Compound & Symmetry & System & Method & Remark & Highest-frequency Γ mode without LO–TO splitting [cm^-1] & expt. \\
\hline
indium gallium sulfide (InGaS$_3$) & R3c & +3% biaxial strain parallel to (0001) & DFT-r2SCAN & without LO-TO splitting & 335 & - \\
barium cadmium antimonide (BaCd$_2$Sb$_2$) & P$\bar{3}$m1 & lattice fixed to that of BaCd$_2$As$_2$ & DFT-PBEsol & without LO-TO splitting & 181 & - \\
CuPt-ordered In$_{0.5}$Ga$_{0.5}$P & - & - & MACE-MPA-0 (machine-learned potential) & without LO-TO splitting & 341 & In0.5Ga0.5P (alloy, F-43m): highest zone-centre phonon = 372 cm⁻¹ (infrared transmission) \\
Al1 B1 N3 Sc1 & P3m1 & - & r2SCAN+rVV10 & without LO-TO splitting & 1056 & - \\